Experimentally, CuN3 (I41/a) has a band gap of 4.17 eV. Calculations on CuN3 (I41/a) (on the r2SCAN structure) with r2SCAN with independent particles and r2SCAN's gap, where absorption reaches 1 per μm yield a computed E$_g$^opt of 1.54 eV. In experiments on NaAsSe2 (Pc), the band gap is 1.75 eV (powder, optical absorption edge). Calculations on NaAsSe2 (Pbca) (on the r2SCAN+rVV10 structure) with r2SCAN+rVV10 with independent particles and HSE06's gap, where absorption reaches 1 per μm yield a computed E$_g$^opt of 1.79 eV.